Computed values

Within HSE06+D3, SO2 (P21) (at 3 GPa) is found to have a theoretical smallest valence-to-conduction band gap at the same k-point of 4.420 eV.

SrCa3O4 (Pm-3m) (+3% biaxial strain in the (001) plane, other dimensions held) was studied in EV93, where its theoretical smallest valence-to-conduction band gap at the same k-point equals 3.619 eV.

Within DFT-HSE06, CaAl₂P₂ (R-3m, no. 166) (on the lattice of CaAl2As2) is found to have a theoretical smallest valence-to-conduction band gap at the same k-point of 1.765 eV.

Within r²SCAN0, powellite (calcium molybdate) (+3% uniaxial strain along [110]) is found to have a theoretical smallest valence-to-conduction band gap at the same k-point of 6.069 eV. In experiments on unstrained CaMoO4 (I41/a), the band gap is 3.87 eV (powder, optical band gap).

Within HSE06+D3(BJ), HfSn2Se6 (P-3m1) is found to have a theoretical smallest valence-to-conduction band gap at the same k-point of 1.580 eV.

Within DFT-HSE06, rock-salt indium nitride (Fm-3m, no. 225) (+0.5% uniaxial strain along [111]) is found to have a theoretical smallest valence-to-conduction band gap at the same k-point of 1.886 eV, a ΔE vs. the undeformed cell of 0.327 meV atom⁻¹ and a uniaxial tensile stress (negative in compression) of 1.682 GPa. Experiment gives unstrained InN (P63mc) a band gap of 0.7 eV (300 K, direct).

Within DFT-r2SCAN, KSnS₃ (P-1, no. 2) (-4.5% biaxial strain in the (001) plane, other dimensions held) is found to have a theoretical smallest valence-to-conduction band gap at the same k-point of 2.026 eV.

Within DFT-HSE06, SrHfP₂O₈ (P-3, no. 147) is found to have a theoretical smallest valence-to-conduction band gap at the same k-point of 6.175 eV, a direction-averaged hole mass mh (harmonic mean) of 2.015 m₀, a G_Hill of 40.27 GPa, a Young's modulus (Voigt–Reuss–Hill average) of 100.7 GPa, an elastic modulus C11 of 151.1 GPa and an elastic modulus C12 of 68.54 GPa.